formula & symmetry & case & functional & calculated energy band gap [eV] & measured \\
\hline
(100)-oriented tetragonal barium zirconate surface & No. 140 & film 11.9 angstroms in thickness & PBE0@PBE & 6.06 & bulk BaZrO3 (cubic perovskite, Pm-3m): band gap 4.8 eV (powder, UV-visible spectroscopy) \\